Formula, Space group, Case, observed, Method, Remark, Result
Cd₂GeO₆Sn, R3, -, -, SevenNet-0 (machine-learned potential), -, elastic constant C44 25.49 GPa; Poisson's ratio (Voigt–Reuss–Hill average) 0.365; v_L (polycrystal) 5.322 km s⁻¹; transverse wave speed c_T in a polycrystalline solid 2.457 km s⁻¹; elastic Debye temperature θ_D 353.1 K
Na₃ScF₆ (sodium hexafluoroscandate), Fm3̄m, -, -, DFT-r2SCAN, -, m_e* 0.61 m_e
Ir₂MgO₄, Fd3̄m, -, -, DFT-PBE, without LO-TO splitting, maximum zone-center phonon frequency (no LO-TO splitting) 545 1/cm
NbO₄Sb, Cmmm, -, "NbO4Sb (Pna21): band gap 3.1 eV (powder, diffuse reflectance)", HSE03, -, calculated E_gap 0.94 eV
beta-silicon carbide, -, -, "Poisson's ratio 0.19 (β), Vickers hardness 26 GPa (β), longitudinal speed of sound 11.2 km/s (cubic), Debye temperature 1200 K (3C, quoted as acoustic-phonon Debye temperature, approximate); SiC (phase not stated): transverse speed of sound 7.6 km/s (macroscopically isotropic)", DFT-PBEsol, -, "Poisson's ratio (Voigt–Reuss–Hill average) 0.170; hardness (Vickers, empirical estimate) 28.25 GPa; v_L (polycrystal) 12.10 km s⁻¹; transverse wave speed c_T in a polycrystalline solid 7.629 km s⁻¹; elastic Debye temperature θ_D 1147 K"
Au₂Sr, P6/mmm, "biaxially strained by -1.5% in the (0001) plane, cell otherwise fixed", -, PET-OMAD-S (machine-learned potential), -, strain energy 7.346 meV atom⁻¹; avg. in-plane stress (+ = tension) -3.356 GPa
HfSe₂SnTe₂, -, "two-dimensional (2D) nanosheet, under an in-plane biaxial strain of -1%", -, DFT-PBEsol, doubtful, workfunction 5.25 eV
CoRu, Pm3̄m, -, -, DFT-PBEsol, -, volume per atom 12.0 Å³ per atom
Ta, Fm-3m, -, -, WC, -, N(E_F) 1.167 states/eV per atom; mean magnitude of the group velocity on the Fermi surface 5.916 10⁵ m/s
Eu₃GaO, Pm3̄m, [111] axis strained uniaxially by +1.5%, -, DFT-PBE, -, lattice constant a 4.964 angstrom; ρ_calc 7.356 g cm⁻³; average nearest-neighbour interatomic distance 2.683 angstrom; smallest first-neighbour distance of europium 2.482 angstrom; maximum distance from Eu to its first-shell neighbors 2.482 angstrom; avg. transverse strain ε_T -0.371 %
Mn₃NPd, P4̄m2, constrained to the Mn₃AgN lattice, -, DFT-PBE, -, average nearest-neighbour interatomic distance 2.125 angstrom; avg. NN distance at the Pd site (12 neighbors) 2.806 angstrom
VBr₂ (vanadium(II) bromide), P3̄m1, -, -, DFT (LDA), not the ground state, total magnetic moment per atom 1.00 μB/atom
Ba3ZrTi2O9, Pmm2, +2% uniaxial strain along [001], -, DFT-PBEsol, -, strain energy 2.143 meV atom⁻¹; uniaxial stress (tension positive) 2.631 GPa
PdPtS₂Se₂, P2₁, [100] axis strained uniaxially by +1.5%, -, rev-vdW-DF2, -, maximum distance from Pd to its first-shell neighbors 2.485 angstrom; avg. transverse strain ε_T -0.628 %
MnP-type nickel monosilicide, Pnma, at a pressure of 3 GPa, -, DFT-r2SCAN, -, maximum distance from Si to its first-shell neighbors 2.632 angstrom; dilatation ΔV/V -1.632 %
CuO₄PbTi, I4mm, -, -, DFT-PBE, -, volume per atom 13.0 Å³ per atom